Calculated properties

- trigonal Ni9H [P-3m1]: r2SCAN meta-GGA (remark: the magnetic order is undecided) largest atomic magnetic moment 0.84 μB, magnetization 0.72 T, Fermi-level spin polarization magnitude 72 %, energy change from FM to the most stable non-FM ordering 1 meV per magnetic atom
- cubic CmH2 [Fm-3m]: r2SCAN meta-GGA largest atomic magnetic moment 6.39 μB, magnetization 0.00 T, Fermi-level spin polarization magnitude 0.0 %, energy change from FM to the most stable non-FM ordering -31.5 meV per magnetic atom
- cubic FeBiBa2O6 [Fm-3m]: r2SCAN+U largest atomic magnetic moment 3.93 μB, magnetization 0.00 T, energy change from FM to the most stable non-FM ordering -127 meV per magnetic atom
- inverse Heusler CoMn2Si: r2SCAN+rVV10 largest atomic magnetic moment 3.04 μB, magnetization 0.79 T, Fermi-level spin polarization magnitude 100 %
- orthorhombic Ni2Ca5O8 [Immm]: r2SCAN meta-GGA largest atomic magnetic moment 1.66 μB, magnetization 0.00 T, energy change from FM to the most stable non-FM ordering -2 meV per magnetic atom
- rhombohedral PbNi3KS2 [R-3m]: r2SCAN+rVV10 (remark: the magnetic order is undecided) largest atomic magnetic moment 0.40 μB, magnetization 0.08 T, Fermi-level spin polarization magnitude 94 %, energy change from FM to the most stable non-FM ordering 0.0 meV per magnetic atom
- tetragonal ReCrO4 [I4_1md]: r2SCAN+U (remark: the magnetic order is undecided) largest atomic magnetic moment 2.33 μB, magnetization 0.19 T, Fermi-level spin polarization magnitude 100 %, energy change from FM to the most stable non-FM ordering -16.5 meV per magnetic atom; vs lab value: ReCrO4 (C2/m): ordered moment 1.91 μB (for Cr, 2 K, neutron powder diffraction)
- monoclinic VO2 [P2_1/c]: r2SCAN+U largest atomic magnetic moment 0.80 μB, magnetization 0.35 T, energy change from FM to the most stable non-FM ordering 15 meV per magnetic atom
- tetragonal NiAg2Sr2O2Se2 [I4/mmm]: r2SCAN meta-GGA largest atomic magnetic moment 1.52 μB, magnetization 0.00 T, energy change from FM to the most stable non-FM ordering -101 meV per magnetic atom
- tetragonal EuSO4 [I-4]: r2SCAN+rVV10 largest atomic magnetic moment 6.84 μB, magnetization 1.10 T, energy change from FM to the most stable non-FM ordering 1 meV per magnetic atom
- tetragonal Mn4La2Si3H2 [I4/mmm]: r2SCAN meta-GGA largest atomic magnetic moment 3.72 μB, magnetization 0.00 T, Fermi-level spin polarization magnitude 0.0 %, energy change from FM to the most stable non-FM ordering -187 meV per magnetic atom
- Ru4Rh3Pt9 [Pm-3m]: r2SCAN meta-GGA largest atomic magnetic moment 1.27 μB, magnetization 0.00 T, Fermi-level spin polarization magnitude 0.0 %, energy change from FM to the most stable non-FM ordering -24 meV per magnetic atom
- Mn2V4O13 [C2/m]: r2SCAN+U largest atomic magnetic moment 4.06 μB, magnetization 0.00 T, energy change from FM to the most stable non-FM ordering -20 meV per magnetic atom
- ZrTiFe4 [F-43m]: r2SCAN meta-GGA largest atomic magnetic moment 2.51 μB, magnetization 0.95 T, Fermi-level spin polarization magnitude 8 %
- orthorhombic MoCaKF5 [Pmmm]: r2SCAN+U largest atomic magnetic moment 2.09 μB, magnetization 0.00 T, energy change from FM to the most stable non-FM ordering -54 meV per magnetic atom
- rhombohedral VFe3Mn2O8 [R-3m]: r2SCAN+U largest atomic magnetic moment 3.97 μB, magnetization 0.23 T, energy change from FM to the most stable non-FM ordering -150 meV per magnetic atom
- orthorhombic Mo2Cl7 [Cmm2]: r2SCAN+U+rVV10 largest atomic magnetic moment 1.80 μB, magnetization 0.00 T, Fermi-level spin polarization magnitude 0.0 %
- orthorhombic Fe3Ag2O2F7 [Ima2]: r2SCAN+U largest atomic magnetic moment 3.81 μB, energy change from FM to the most stable non-FM ordering -218 meV per magnetic atom
- AgBiCr2O6 [Imm2]: r2SCAN meta-GGA largest atomic magnetic moment 2.08 μB, magnetization 0.43 T, Fermi-level spin polarization magnitude 95 %, energy change from FM to the most stable non-FM ordering 46 meV per magnetic atom
- orthorhombic CoFeNb [Cmcm]: r2SCAN meta-GGA largest atomic magnetic moment 2.72 μB, magnetization 1.26 T, Fermi-level spin polarization magnitude 28 %, energy change from FM to the most stable non-FM ordering 4 meV per magnetic atom
- tetragonal AuV [P4/mmm]: DFT (PBE) largest atomic magnetic moment 1.64 μB, magnetization 0.00 T, Fermi-level spin polarization magnitude 0.0 %, energy change from FM to the most stable non-FM ordering -219 meV per magnetic atom
- PtRhO4 [P21/c]: r2SCAN meta-GGA (remark: the magnetic order is undecided) largest atomic magnetic moment 0.39 μB, magnetization 0.18 T, Fermi-level spin polarization magnitude 82 %, energy change from FM to the most stable non-FM ordering 2.3 meV per magnetic atom
- BaFeF4 [Cmc21]: r2SCAN+U largest atomic magnetic moment 3.42 μB, magnetization 0.00 T, energy change from FM to the most stable non-FM ordering -19 meV per magnetic atom; vs lab value: ordered moment 4.2 μB (for Fe)
- orthorhombic AgZr [Cmcm]: r2SCAN meta-GGA largest atomic magnetic moment 0.19 μB, magnetization 0.09 T, Fermi-level spin polarization magnitude 19 %, energy change from FM to the most stable non-FM ordering 9 meV per magnetic atom